Calculated properties

We ran HSE06 on SnPb2SeS2 [C2/c] and found that its volume is 26.9 Å³/atom. When ZrBaSb2O8 [P-3m1] is calculated with r2SCAN+D3(BJ)-ATM, the formation energy is -2.22 eV/atom. Measurements on unstrained CuInS2 (I-42d) find a volume of 21.04 Å³/atom (diffraction). We ran HSE06 on roquesite (copper indium sulfide) (+3% equibiaxial strain in (001)) and found that its volume is 22.0 Å³/atom. We ran PBEsol on Ir3CoSb4TeSe3 [R3] and found that its transverse speed of sound in a polycrystal is 2.801 km/s and its elastic Debye temperature is 342.0 K. We ran HSE06 on potassium tellurate (K2TeO4) [I4/mmm] and found that its calculated smallest direct gap is 3.889 eV, its hole mass (harmonic mean over directions) is 2.234 m_e, its shear modulus (Hill average) is 45.02 GPa, its Young's modulus (Hill average) is 111.7 GPa, its elastic constant C11 is 223.8 GPa and its elastic constant C12 is 25.08 GPa. We ran rVV10 on MoVTe4 [P-6m2] (-4.5% uniaxial strain along [1-100], other dimensions held) and found that its lowest optical phonon at the zone centre (negative if imaginary) is 23.31 cm⁻¹. When CrB3 [R-3m] (on the lattice of WB3) is calculated with PBEsol+DMFT, the calculated band gap is 0.00 eV. We ran r2SCAN on CdZnCsBO3Cl2 [R3] and found that its calculated band gap is 3.66 eV.